Calculated properties

compound; symmetry; system; functional; remark; result; experiment
NiAl2; #225; -; MACE-MPA-0 (machine-learned potential); -; cell volume per atom 15.2 Å3/atom; -
ZrW2; Fd-3m; -3.6% biaxial strain in the (001) plane; DFT (r2SCAN); -; lowest optical-branch frequency at the BZ center (negative for an imaginary mode) 140.1 cm^-1; -
TiCr2NbP4; #6; at a pressure of 6 GPa; DFT-PBE; -; total magnetic moment per atom 0.49 μ_B/atom; -
C49 ZrSi2; -; +0.5% (001) biaxial strain; DFT-PBEsol; -; "lattice parameter a 3.691 Å; unit-cell edge length b 14.64 Å; lattice constant c 3.649 Å; density 4.965 g/cm³; ⟨dNN⟩ 2.569 Å; d_min(Si–first shell) 2.409 Å"; "ZrSi2 (Cmcm): a = 3.72, b = 14.76, c = 3.67 Å (diffraction, on the paper's own axes); unstrained ZrSi2 (Cmcm): density = 4.9 g/cm³ (300 K)"
ordered GaP0.75As0.25; #8; uniaxial [010] strain of +3%, laterally clamped; HSE06@PBE; -; calculated smallest direct gap 1.629 eV; -
Sn3N4; #220; -; PET-MAD-S 1.6 (machine-learned potential); without LO-TO splitting; highest phonon wavenumber at q = 0 (without LO–TO splitting) 717 cm^-1; -
Ti2PtRh; #123; -; SevenNet-l3i5 (machine-learned potential); -; "elastic modulus C11 189.6 GPa; elastic modulus C12 201.2 GPa; elastic modulus C13 169.9 GPa; elastic modulus C33 272.0 GPa; elastic modulus C44 48.81 GPa"; -
Na2CoSnO4; C2/m; -2% biaxial strain in the (001) plane; r2SCAN+rVV10; -; total magnetic moment per atom 0.38 μ_B/atom; -
V2CaSi2O8; #165; -; DFT (r2SCAN); -; largest atomic spin magnetic moment 1.830 μB; -
Zn8PtV3; #123; -; DFT-PBEsol; "not the ground state; doubtful: it includes the strain energy of another functional's geometry"; enthalpy of formation -0.12 eV/atom; -
SiGe; P3m1; +3% biaxial strain in the (0001) plane, other dimensions held; DFT-PBEsol; -; "ΔE vs. the undeformed cell 23.47 meV/atom; average of the two in-plane principal stresses (tension taken as positive) 5.439 GPa"; -
NaLiS2; P63/mmc; -; DFT (LDA); -; effective mass of electrons 0.36 mₑ; -